[r2SCAN] hexagonal NiCoAs in P-62m: volume = 12 A^3/atom
[PBEsol] θ-alumina in C2/m: directionally averaged hole effective mass (harmonic mean) = 4.156 m₀
[r2SCAN] hexagonal Zr4C2PSe in P-6m2: ΔH_f = -1.3 eV per atom
[optB88-vdW] TaF5 in P4/n, on the lattice of VF5 (remark: doubtful): directionally averaged hole effective mass (harmonic mean) = 6.914 m₀
[MVS] tetragonal CoRh2Ge in I4/mmm: calculated band gap E_g = 0.0 eV
[PET-OMat-S+D3(BJ) (machine-learned potential)] triclinic C6H10INO2 in P-1: volume = 10 A^3/atom; vs measured: volume 10.57 Å³/atom (293 K, diffraction)
[r2SCAN] cubic LiRb2AsF6 in Fm-3m, -1.2% uniaxial strain along [001] (remark: doubtful): directionally averaged hole effective mass (harmonic mean) = 2.485 m₀
[MS1] tetragonal Al2GaZr in I4/mmm (remark: doubtful: it includes the strain energy of another functional's geometry): ΔH_f = -0.5 eV per atom
[HISS] hexagonal Hf2CAs in P63/mmc, -2% biaxial strain in the (0001) plane: calculated band gap E_g = 0.0 eV
[LDA] cubic cesium lead bromide in Pm-3m: directionally averaged hole effective mass (harmonic mean) = 0.106 m₀; vs measured: CsPbBr3 (Pnma): hole mass 0.26 m_e (angle-resolved photoelectron spectroscopy)
[mBEEF] orthorhombic IrSrBaO4 in Cmmm (remark: doubtful: the cells may be in different spin or electronic states, so their differences needn't come from the stated change): DOS within ~0.4 eV of E_F = 0.452 states/eV per atom
[r²SCAN+rVV10] tetragonal In8CoLa2 in P4/mmm (remark: doubtful: it includes the strain energy of another functional's geometry): ΔH_f = -0.4 eV per atom
[LDA] VW3S3Se5 in P3m1: DOS within ~0.4 eV of E_F = 0.279 states/eV per atom, spin polarisation in the vicinity of the Fermi level = -4.71 %, largest atomic spin magnetic moment = 0.375 μB
[LAK] trigonal Zn5Cd3S6Se2 in P3m1: calculated E_g^dir = 1.707 eV
[MACE-MPA-0 (machine-learned potential)] tetragonal MgHg2Te3 in I4/mmm (remark: without LO-TO splitting): top zone-centre optical mode = 160 cm⁻¹
[v2-sregTM] tetragonal Al5CoPt4 in P4/mmm: magnetization M = 0.1 μB per atom
[PBEsol] NaHg in Cmcm: DOS within ~0.4 eV of E_F = 0.374 states/eV per atom
[SevenNet-l3i5 (machine-learned potential)] RbYIn2Br6 in R3, +0.8% biaxial strain in the (10-10) plane: total energy per atom referenced to zero strain = 0.044 meV per atom, avg. in-plane stress (+ = tension) = 0.019 GPa
[PBEsol] rhombohedral IrCo3Cu4Te8 in R-3m: incompressibility = 71 GPa
[HSE06] monoclinic NbFeLaBaO6 in Cm: magnetization M = 0.4 μB per atom
[HSE06] trigonal MgSr2Te3 in P-3m1, P3m1 order with 17% unlike pairs: ΔH_f = -1.6 eV per atom
[optPBE-vdW] In8NAs7 in R3, +1.5% shear strain between [1-100] and [0001]: calculated band gap E_g = 0.0 eV
[PBEsol] monoclinic InSbSe2 in C2/c: volume = 27 A^3/atom
[PET-MAD-S 1.6 (machine-learned potential)] GaS in Fm-3m: volume = 18 A^3/atom; vs measured: GaS (P63/mmc): volume 21.57 Å³/atom (diffraction)